YNi2Sb2 (P4/nmm), (100)-oriented surface, 6.5 Å slab by r²SCAN+rVV10 -> WF 4.24 eV
defect chalcopyrite HgGa2S4 by HSE06@PBE -> computed widest band gap in the vicinity of the Fermi level 2.621 eV, computed HOMO-LUMO gap 2.621 eV [observed: band gap = 2.84 eV]
TaV5C6 (C2/m), (010) surface, 4.4 Å film by DFT (PBEsol) -> DOS within ~0.2 eV of EF 0.676 states/eV per atom
Hf3AlC2 MAX phase (P63/mmc), neutral hafnium-site vacancy (6-fold site), 36-atom supercell, referenced to the pure elements by hybrid DFT (HSE06) (remark: doubtful: it includes the strain energy of another functional's geometry) -> formation enthalpy 8.12 eV
WAl3 (Pmm2), neutral aluminum-site vacancy (site 3 of 3), aluminum-rich, 32 atoms/cell by OFR2 (remark: doubtful: it includes the strain energy of another functional's geometry) -> formation enthalpy 2.02 eV
Mg2Ag3In (P-3m1), (11-20)-oriented surface, 4.7 Å slab by r²SCAN+D3(BJ)-ATM -> computed energy gap 0.00 eV
LaRhGa (P4/nmm), (100) surface, 10.7 Å film by WC (remark: doubtful: it includes the strain energy of another functional's geometry) -> surface energy per unit area 1.23 J/m^2
SrCa2Au (P4/mmm), neutral strontium-site vacancy, 32-atom host supercell by AM05 -> DOS within ~0.4 eV of EF 0.842 states/eV per atom